First-principles data

Sc5Co2Au (Fmmm, No. 69) by r²SCAN => length of lattice vector a 9.704 Å, lattice parameter b 9.705 Å, c 12.84 Å
Zr2TiSiO8 (Pm, No. 6) by mBEEF => volume 12.1 Å³/atom
SiSe2 (P2_1/c, No. 14), Ag at the Si position (Ag_Si) (site 1 of 2), with 6.25% silver by rVV10 => total spin magnetic moment of the cell 1 μ_B, highest spin moment of any atom 0.160 μ_B
Cs2RbI3Br6 (C2/m, No. 12) by GGA-PBEsol => E_f -1.17 eV/atom
La2AgAs2O (C2/m) by HSE => volume 22.4 Å³/atom
Cd2Zn3S4Se (Imm2, No. 44), (010) facet, t_film = 7.9 Å by HSE => electron affinity 3.66 eV
Y2IrGe, (010)-oriented film, ~8 Å thick, indexed on the ordered crystal's axes, outermost Ir replaced by Co by LDA => vacuum work function 3.25 eV
spinel ZnGa2O4 (Fd-3m, No. 227), Se at the Zn position (Se_Zn), with 25% selenium by HSE => computed largest spacing between adjacent energy levels near the Fermi level 2.093 eV, computed HOMO-LUMO gap 2.093 eV
Ag12InSn3 (P4/mmm, No. 123), neutral Sn monovacancy (V_Sn) (site 1 of 2), 32-atom host supercell by r²SCAN (remark: doubtful) => mean density of states in a window of roughly ±0.4 eV centred on EF 0.316 states/eV per atom
Hf2Zr2S3Se5 (P1, No. 1), neutral S monovacancy (V_S) (site 2 of 3), 48-atom host supercell by r²SCAN+rVV10 (remark: doubtful: the moment doesn't fit the electron count, so bands are partly filled on this k-mesh) => total spin magnetic moment of the cell 1.026 μ_B, highest spin moment of any atom 0.220 μ_B
ordered InTe0.5Se0.5 (P6_3mc, No. 186), freestanding sheet, 2-layer stack by MACE-MPA-0+D3(BJ) (machine-learned potential) => cleavage energy Ecl 0.31 J m-2
Ir3Sn4 (R-3m, No. 166), (10-11) facet, t_film = 3.6 Å by optPBE-vdW => mean density of states in a window of roughly ±0.2 eV centred on EF 0.691 states/eV per atom
V5Mo3 (P4/mmm, No. 123) by HISS => mean density of states in a window of roughly ±0.2 eV centred on EF 0.883 states/eV per atom
TaW2Mo (Imm2, No. 44) by MACE-MPA-0 (machine-learned potential) => E_f -0.10 eV/atom
GaP (P4_2/mnm, No. 136), (001) facet, t_film = 5.8 Å by HSE => computed band gap 1.25 eV [experiment: bulk GaP (phase not stated): band gap 2.25 eV (300 K, thermal band gap)]
Mo4ReS9Te (Cm, No. 8), freestanding sheet, 1-layer-thick film by r²SCAN+D3(BJ) => mean NN distance 2.411 Å, thickness excluding van der Waals radii 3.618 Å, length of lattice vector a 3.239 Å, lattice parameter b 27.67 Å
CsLaTe2 (R-3m, No. 166) by r²SCAN => volume 43.9 Å³/atom
MgPb4S2Se3 (Cm), Bi substituting for Pb (site 4 of 4), 1 in 12 by r²SCAN => computed largest spacing between adjacent energy levels near the Fermi level 0.301 eV, computed HOMO-LUMO gap 0.000 eV
tetragonal TaNi3 by HSE => mean density of states in a window of roughly ±0.2 eV centred on EF 0.262 states/eV per atom, average Fermi velocity 6.298 10⁵ m/s
Fe4Co3PtNi2 (Amm2), neutral Fe vacancy (site 1 of 4), 50-atom cell, from the pure elements by MACE-MPA-0 (machine-learned potential) => formation energy E_f 1.73 eV
Fr2TeS2 (Cmc2_1, No. 36), (110) facet, t_film = 12.8 Å by HSE => mean NN distance 2.880 Å, slab thickness d between the centres of the outermost atoms 12.33 Å, minimum interatomic distance 2.373 Å
GaAl5PAs5 (Pmm2, No. 25), neutral Al on the As site (Al_As) (site 5 of 5), 24-atom simulation cell, with respect to the elemental phases by GGA-PBEsol => formation energy E_f 3.57 eV
sinoite (Si2N2O), Ir at the Si position (Ir_Si), 1 out of 24 by LDA (remark: doubtful: it includes the strain energy of another functional's geometry) => ΔE_sub 8.64 eV
NaLuO2 (R-3m), (10-10) surface, 3.8 Å film by HSE (remark: doubtful: it includes the strain energy of another functional's geometry) => surface energy σ 1.35 J m-2
KNaCdSnS4 (I-4, No. 82), (100) facet, t_film = 7.0 Å by HSE => mean NN distance 2.540 Å, slab thickness d between the centres of the outermost atoms 6.230 Å, minimum interatomic distance 2.316 Å
ScBi3S6 (P2_1/m, No. 11) by PET-OMAD-S+D3(BJ) (machine-learned potential) => E_f -0.87 eV/atom
K2NiF4-type Ca2SiO4, (001) facet, t_film = 17.4 Å by r²SCAN => electron affinity 0.59 eV
Au3Ag4Sn2 (C2/m, No. 12) by r²SCAN => mean density of states in a window of roughly ±0.2 eV centred on EF 0.320 states/eV per atom
IrO2 (P4_2/mnm, No. 136), Zr at the Ir position (Zr_Ir), 1 out of 8 by GGA-PBEsol => ΔE_sub -6.59 eV
Ga6Al2P3As5 (Pm, No. 6), neutral P on the As site (P_As) (site 2 of 5), 32-atom host supercell by HSE => computed largest spacing between adjacent energy levels near the Fermi level 1.938 eV, computed HOMO-LUMO gap 1.938 eV
scheelite-type LuVO4 (I4_1/a, No. 88) by HSE => computed smallest valence-to-conduction band gap at the same k-point 4.331 eV [experiment: LuVO4 (I41/amd): band gap 3.76 eV (optical absorption)]
AgCu3 (C2/m, No. 12), Pd at the Cu position (Pd_Cu) (next to 4 Ag and 8 Cu), with 5.56% palladium by r²SCAN => mean density of states in a window of roughly ±0.4 eV centred on EF 0.289 states/eV per atom